Calculated properties

AgNaRb2Se4Ti (C222) was studied in DFT (LDA) (remark: doubtful: the cell and its end members may not have kept one structure), where its energy relative to the composition-weighted average of Rb2Ag2TiSe4 and Rb2Na2TiSe4 in their C222 forms equals -8.235 meV/atom.
Within HSEsol, CaC2-type BaO2 (biaxially strained by -1.5% in the (110) plane) is found to have a calculated energy band gap of 3.6 eV.
AgAsCuO4 (I-4) was studied in MACE-MPA-0 (machine-learned potential) (remark: without LO-TO splitting), where its maximum zone-center phonon frequency (no LO-TO splitting) equals 701 cm-1.
Within DFT (r2SCAN), InGa2BSb4 (R3m) (remark: without LO-TO splitting) is found to have a maximum zone-center phonon frequency (no LO-TO splitting) of 530 cm-1.
Li2S3ScSeY (Pm) was studied in M06-HF, where its calculated energy band gap equals 7.3 eV.
Within DFT (r2SCAN), Cu2NaPSSe3 (Cm) is found to have a volume of 21 Å3/atom.
Within r²SCAN+D3(BJ), Mo3Se7TaTe (P3m1) (under 4.5 GPa) is found to have an a of 3.319 angstrom, a c-axis lattice parameter of 24.95 angstrom, a D_calc of 8.018 g/cm³, a ⟨d_NN⟩ of 2.539 angstrom, a minimum first-shell coordination distance d_min of Se of 2.503 angstrom and a largest Se–ligand distance in the first coordination shell of 2.555 angstrom.
CaGaP (P4/nmm) was studied in DFT (r2SCAN), where its lowest optical-branch frequency at the BZ center (negative for an imaginary mode) equals -46.39 cm-1.
F5KZr (Immm) was studied in DFT (LDA), where its calculated energy band gap equals 6.0 eV.
Within DFT (r2SCAN), WPt3 (Pm-3m) (remark: doubtful) is found to have a bulk resistivity at room temperature of 60 uOhm cm.
Within SCAN, PS4Sc4 (I4/m) is found to have a volume of 20 Å3/atom.
CZn2 (P-3m1) was studied in DFT (LDA), where its formation energy per atom equals 1.0 eV per atom.
Within SevenNet-l3i5 (machine-learned potential), CoNiZn2 (C2/m) is found to have a formation energy per atom of -0.1 eV per atom.
Within rev-vdW-DF2, Nb4Si4TaTi (P4/m) is found to have a calculated energy band gap of 0.0 eV.
Within DFT (PBEsol), CaGeLa2N (P4/mmm) (remark: without LO-TO splitting) is found to have a maximum zone-center phonon frequency (no LO-TO splitting) of 345 cm-1.
GaHKSb (R3m) was studied in DFT (LDA), where its calculated energy band gap equals 0.7 eV.
Within MGGAC, NaLaAuAs (F-43m) is found to have a directional harmonic mean hole mass ⟨1/m_h*⟩⁻¹ of 0.451 m_0.
Within GLLB-SC, ordered W0.5Mo0.5Se2 (Cm) (under 6 GPa) is found to have a calculated minimum direct band gap of 1.542 eV. Experimentally, W0.5Mo0.5Se2 (alloy, P63/mmc) at ambient pressure has a smallest direct gap of 1.6 eV (80 K, reflectance).
CrMo3 (Immm) (under biaxial strain of +2% in the (001) plane, other dimensions fixed) was studied in SevenNet-0 (machine-learned potential) (remark: doubtful: it relaxed to a cell whose proportions differ from the given one's by over 8%; without LO-TO splitting), where its maximum zone-center phonon frequency (no LO-TO splitting) equals 202 cm-1.
Si4TaZr (Cm) was studied in HISS, where its calculated energy band gap equals 0.0 eV.
Mo2Al2C (P63/mmc) was studied in BEEF-vdW, where its DOS within ~0.2 eV of E_F equals 0.387 states/eV per atom.
Within PET-MAD-S 1.6 (machine-learned potential), Au2PdSn4 (R-3m) (uniaxial [0001] strain of +3%) is found to have a lowest optical-branch frequency at the BZ center (negative for an imaginary mode) of 31.68 cm-1.
ordered CdS0.75Te0.25 (Amm2) was studied in HISS, where its calculated energy band gap equals 1.5 eV.
Within MS-B86bl, As2La2O2PdZn (P-4m2) (uniaxial [100] strain of +1.6%) is found to have a DOS within ~0.2 eV of E_F of 0.442 states/eV per atom.
FeAuF6 (R-3) was studied in DFT (PBEsol), where its calculated energy band gap equals 0.3 eV.
Within DFT (PBEsol), Ba6Co2Ge3Ni (Cm) is found to have a DOS within ~0.4 eV of E_F of 1.004 states/eV per atom, a spin polarisation near the Fermi level of -10.78 %, a maximum phonon frequency at Γ (simulation cell) of 213.9 cm-1, a largest single-site spin moment (m_max) of 0.648 μ_B and an energy relative to the composition-weighted average of Ba2NiGe and Ba2CoGe in their R3m forms of 0.463 meV/atom.
AlMoNbRh (P4mm) was studied in PET-MAD-S 1.6 (machine-learned potential) (remark: without LO-TO splitting), where its maximum zone-center phonon frequency (no LO-TO splitting) equals 320 cm-1.
Li3Sc3Ag3Al2Ga (Imm2) (-0.5% biaxial strain in the (001) plane) was studied in DFT (PBEsol), where its strain energy equals 0.289 meV/atom and its mean in-plane normal stress in the tension-positive convention equals -0.569 GPa.
Within PET-MAD-S 1.6 (machine-learned potential), GaB2P3 (P3m1) (-0.8% biaxial strain in the (0001) plane) is found to have a strain energy of 1.547 meV/atom and a mean in-plane normal stress in the tension-positive convention of -2.230 GPa.
Cu2TeS (Cmc21) was studied in DFT (r2SCAN), where its calculated energy band gap equals 0.0 eV.
KLaO2 (R-3m) (under 2.5 GPa) was studied in DFT (LDA), where its calculated minimum direct band gap equals 3.414 eV.
Within DFT (PBEsol), Sr2OI2 (Ibam) (+2% biaxial strain in the (100) plane, other dimensions held) is found to have a lowest optical-branch frequency at the BZ center (negative for an imaginary mode) of 40.15 cm-1, a direction-averaged optical dielectric constant of 4.022 and a directionally averaged long-wavelength refractive index of 2.006.